First-principles data

At the PET-MAD-S 1.6 (machine-learned potential) level, Ba2H2BrCl3 (space group Pm) shows a compression modulus of 31 GPa.

According to LDA, neutral V_Tl in Na₂AgTlF₆ (sodium silver thallium fluoride) (space group R3) (40 atoms per supercell, pure elements as reference) (remark: doubtful: it includes the strain energy of another functional's geometry) has an E_f of 3.83 eV.

According to HSE06, a vanadium dopant on a chromium site (site 1 of 2) in MoCrC₂ (molybdenum chromium carbide) (space group P3̄m1) (on 1 of 8 sublattice sites) has a substitutional energy of -1.75 eV.

According to r2SCAN, neutral V_Te (site 3 of 8) in BeCd₂Zn₅Te₈ (beryllium cadmium zinc telluride) (space group R3m) (48 atoms per supercell, pure elements as reference) has an E_f of 3.05 eV.

Experimentally, undoped NiMoO4 (P2/c) has a band gap of 1.7 eV (polycrystal, 295 K, optical reflectance edge). According to HSE06, C_O (next to 2 Mo and 1 Ni) in wolframite-type nickel molybdate (space group P2/c) (on 1 of 32 sublattice sites) (remark: not the ground state) has a calculated width of the largest electronic gap close to E_F of 1.792 eV, a calculated gap between the highest occupied and lowest unoccupied levels of 1.792 eV, a total magnetization of the cell of 16 μB and a maximum site-projected spin moment of 1.746 μB.

According to HSE06, a (100)-oriented slab of Ag-Zn compound Ag₄Zn₅ (film thickness ~8 Å, {110}-oriented with respect to the parent cubic axes) has a calculated E_g of 0.00 eV.

At the PET-OMat-S (machine-learned potential) level, Hf_Pt in 1T-platinum disulfide (on 1 of 9 sublattice sites) (remark: doubtful: it includes the strain energy of another functional's geometry) shows a substitutional energy of -2.93 eV.

According to HLE17, the (1 1 0) facet of Mn-Fe-Al compound Mn₂FeAl₃ (space group P4/mmm) (8.0 Å thick film) has a net spin moment of 1.40 Bohr magnetons per atom.

According to HISS, the (1 1 0) facet of Ag-In-Sn compound AgIn₂Sn₂ (space group I4mm) (11.5 Å thick film) (remark: doubtful: it includes the strain energy of another functional's geometry) has a γ_surf of 0.38 J/m2.

According to vdW-DF3-opt1, the (1 0 1) facet of Zr-Ti-Zn compound Zr₂TiZn₃ (space group P4/mmm) (9.2 Å thick film) (remark: doubtful: it includes the strain energy of another functional's geometry) has a γ_surf of 2.14 J/m2.

At the r2SCAN level, Zn_Ga (4-fold site) in Sr-Pt-Ga-Bi compound Sr₂Pt₄Ga₃Bi (space group C222) (on 1 of 9 sublattice sites) shows a substitutional energy of 0.14 eV.

In the lab, Co (fcc, Fm-3m) shows a work function of 5 eV. At the PBEsol level, the (111) surface of Co (space group Fm-3m) (6.0 Å film) shows a vacuum work function of 5.16 eV.

At the r2SCAN level, the (1 1 0) facet of Sc-Pd-In compound Sc₄PdIn₃ (space group P4/mmm) (9.3 Å thick film) shows a γ_surf of 1.10 J/m2.

According to SevenNet-l3i5 (machine-learned potential), neutral V_Ta (site 2 of 5) in HfTa₇C₈ (hafnium tantalum carbide) (space group P2/m) (32 atoms per supercell, pure elements as reference) has an E_f of 4.04 eV.

According to PET-OMat-S (machine-learned potential), Ru₄Pd₂Ni₂Si₅Ge₃ (space group Cm) has a transverse elastic wave velocity in the polycrystal of 3.002 km s⁻¹ and a θ_D^el of 412.6 K.

At the r2SCAN level, neutral Pᵢ in La₈AsP₃Te₄ (space group R3̄m) (supercell size: 32 atoms) shows a near-Fermi-level density of states (DOS, window half-width ≈ 0.4 eV) of 0.402 states/eV per atom.

At the HSE06 level, the Sc₃Se₂S (1 0 0) surface (space group Immm) (3.7 Å thick film) shows a calculated E_g of 0.00 eV.

At the BEEF-vdW level, the Sr-In-Al compound Sr₃In₄Al₂ (space group C2/m) shows a near-Fermi-level density of states (DOS, window half-width ≈ 0.2 eV) of 0.426 states/eV per atom.

According to PBEsol+D3(BJ), Sr₃GaO (strontium gallium oxide) (space group Pm3̄m) has a near-Fermi-level density of states (DOS, window half-width ≈ 0.4 eV) of 0.678 states/eV per atom.

At the GAM level, a neutral Cu-on-In antisite in CuIn4AlO8 (space group F-43m) (28-atom cell) shows a near-Fermi-level density of states (DOS, window half-width ≈ 0.4 eV) of 0.284 states/eV per atom, a spin polarisation near the Fermi level of -66.02 %, a total magnetization of the cell of 2.009 μB and a maximum site-projected spin moment of 0.461 μB.

At the BEEF-vdW level, the Pd-In compound PdIn₂ (space group Fddd) shows a near-Fermi-level density of states (DOS, window half-width ≈ 0.4 eV) of 0.362 states/eV per atom.

At the HSE06 level, As_S in UPS (space group P4/nmm) (on 1 of 8 sublattice sites) shows a total magnetization of the cell of 16.31 μB and a maximum site-projected spin moment of 2.043 μB.

According to r2SCAN, the (101̄0) facet of V-W compound V₂W₇ (space group P3̄m1) (11.4 Å thick film) has a near-Fermi-level density of states (DOS, window half-width ≈ 0.2 eV) of 0.607 states/eV per atom.

According to optPBE-vdW, the Cu-Al compound Cu₃Al₄ (space group R3̄m) has a near-Fermi-level density of states (DOS, window half-width ≈ 0.4 eV) of 0.317 states/eV per atom.